First-principles data

- rhombohedral As2Ga5N2P [R3m]: MACE-MPA-0 (machine-learned potential) GH 35.21 GPa, E_Hill 92.60 GPa, elastic tensor component C11 122.6 GPa, elastic tensor component C12 57.04 GPa, elastic tensor component C13 55.86 GPa, elastic tensor component C33 177.4 GPa
- rhombohedral Fe3O8SbZn2 [R-3m]: PET-OMat-S (machine-learned potential) elastic tensor component C44 57.46 GPa, polycrystalline Poisson's ratio ν (Hill average) 0.302, longitudinal sound velocity vl (polycrystalline) 6.278 km/s, shear sound speed (polycrystalline) 3.345 km/s, Debye temperature from elastic wave velocities 489.7 K
- Zn4S2SeTe [Pm], -2.4% biaxial strain in the (001) plane, other dimensions held: HISS theoretical smallest direct gap 2.075 eV
- C3H9ClSi [P21/m]: HSE06+D3 cell parameter a 6.264 Å, unit cell dimension b 7.637 Å, unit-cell parameter c 6.551 Å, mass per unit volume 1.152 g/cc, average distance from each atom to its closest neighbor 1.218 Å, angle between the a and c axes of the conventional cell 91.59 ° [expt.: a = 6.292, b = 7.735, c = 6.745 Å (single crystal, 157 K, single-crystal X-ray diffraction, on the paper's own axes)]